silicon [Ia-3], at 3 GPa
functional: TPSS
atomic volume: 18 Å³/atom
expt.: Si (Ia-3) at ambient pressure: volume = 18.26 Å³/atom (diffraction)

Mg2CdZn2S5 [R3m]
functional: DD-RSH-CAM+SOC
calculated Eg (direct): 3.734 eV

N2S3O [Cc]
functional: PBEsol+D3
remark: without LO-TO splitting
maximum zone-center phonon frequency (no LO-TO splitting): 1011 cm-1

RbRhSe2 [R3m]
functional: MS1
formation energy: -0.8 eV per atom

Al3AsSb2 [P-4m2], fixed Ga3AsSb2 cell
functional: r²SCANh
calculated Eg (direct): 1.586 eV

chalcopyrite-type zinc silicon phosphide
functional: hybrid DFT (HSE06)
calculated bandgap energy: 2.0 eV
expt.: band gap = 2.15 eV (chalcopyrite, single crystal, 77 K, pseudodirect, lowest of three valence bands, polarized optical absorption)

Hf2MoC3 [C2/m]
functional: DFT-PBEsol
density of electronic states g(E) within roughly 0.4 eV on either side of the Fermi level: 0.248 states/eV per atom
maximum phonon frequency at Γ (simulation cell): 689.8 cm-1

Sc2Ni2Pb [Immm]
functional: r²SCAN+rVV10
calculated bandgap energy: 0.0 eV

VW2 [C2/m]
functional: r²SCAN+rVV10
formation energy: -0.1 eV per atom

HfZrV2Ge2 [I4mm]
functional: HISS
bulk modulus: 172 GPa

zinc telluride [F-43m], under biaxial strain of +0.75% in the (111) plane
functional: Stillinger-Weber (force field)
E_strain: 0.861 meV per atom
⟨σ∥⟩ (tension positive): 0.652 GPa

silicon monosulfide [Cmc2_1], under biaxial strain of +2% in the (010) plane
functional: rVV10
cell length a: 3.423 Å
length of lattice vector b: 13.17 Å
unit-cell edge length c: 4.053 Å
calculated density: 2.186 g/cm^3
mean nearest-neighbor separation: 2.194 Å
shortest S–X distance (X in the first shell): 2.194 Å
expt.: unstrained SiS (phase not stated): density = 1.853 g/cm³ (288 K)

CsPH2 [Imm2]
functional: hybrid DFT (HSE06)
calculated bandgap energy: 2.9 eV

MoSi2C3 [I-4m2]
functional: DFT-PBEsol
bulk modulus: 220 GPa

L12 TiIr3 [Pm-3m]
functional: OFR2
atomic volume: 14 Å³/atom
expt.: volume = 14.21 Å³/atom (diffraction)

CoNi2Cu [R-3m]
functional: DFT (r2SCAN)
atomic volume: 11 Å³/atom

LiYTe2 [P-3m1]
functional: DFT (r2SCAN)
cell length a: 4.305 Å
unit-cell edge length c: 7.160 Å
calculated density: 5.073 g/cm^3
mean nearest-neighbor separation: 3.052 Å

AgZn2AlSO3 [Cm]
functional: DFT-PBEsol
remark: doubtful
average high-frequency dielectric constant: 5.651
polarization-averaged long-wavelength refractive index: 2.377

TlPbGaH6 [P3m1]
functional: DFT (r2SCAN)
atomic volume: 14 Å³/atom

c-boron nitride, under biaxial strain of +1.6% in the (110) plane
functional: DFT-PBEsol
E_strain: 9.157 meV per atom
⟨σ∥⟩ (tension positive): 15.40 GPa

SrLa2S2H4 [I4/mmm]
functional: hybrid DFT (HSE06)
atomic volume: 17 Å³/atom

Sr2CoIrIn4 [Amm2]
functional: DFT (LDA)
atomic volume: 22 Å³/atom

K2AuCuTe2 [C2/m]
functional: r²SCAN+D4
hole effective mass (harmonic mean over directions): 0.361 m_e

Al6PAs5 [C222], under biaxial strain of +1.5% in the (001) plane
functional: DFT-PBEsol
E_strain: 3.293 meV per atom
⟨σ∥⟩ (tension positive): 1.571 GPa